Computed values

## rhombohedral yttrium oxyfluoride
hybrid DFT (HSE06) results
computed VBM–CBM gap: 6.66 eV
lab value: band gap = 7.2 eV (powder)

## copper homoepitaxy on the (100) surface with +2% lattice strain, a growth temperature of 270 K and a growth rate of 0.001 ML/s
VASP (PBE) results
downward interlayer diffusion barrier: 0.671 eV
base-10 logarithm of the areal density of islands in cm⁻²: 12.78
fraction of the seed layer still exposed at 1 ML: 29.1 %
fraction of atoms exchanged into the seed layer: 0.0 %

## TmCuGa3 in I4mm, tetragonal
DFT (r2SCAN) results
volume per atom: 17.2 Å³/atom

## Zr2CoNi5 in Amm2, orthorhombic
DFT (r2SCAN) results
volume per atom: 12.9 Å³/atom

## Ti5Te4 in I4/m, (110) surface
RPBE results
H adsorption energy (RPBE): -0.47 eV

## Si: silicon with 3 Si removed, in charge state −1, structure ea89dd
Our DFT code (PBEsol) results
energy relative to the starting structure: -0.99 eV

## Pt2PbSn in P-6m2, hexagonal
DFT (r2SCAN) results
ρ: 13.99 g/cm3
energy relative to the most stable decomposition products: 25 meV atom⁻¹
cohesive energy Ec: 4.80 eV atom⁻¹
total density of states (TDOS) at EF: 0.39 per eV per atom

## zinc-doped GaSb containing 5 mol% GaAs, with a dopant concentration of 10^20.3 cm⁻³, after growth in 10^−1 bar of hydrogen at 500 °C and anion share 0.6 followed by annealing at 400 °C
Our DFT code (r2SCAN) results
log10 of the hole concentration in cm⁻³: 20.30
acceptor level measured from the valence-band edge: 0.0112 eV
log10 of the solid solubility limit in atoms/cm³: 20.64
supersaturation (μ − μ_sat): -0.243 eV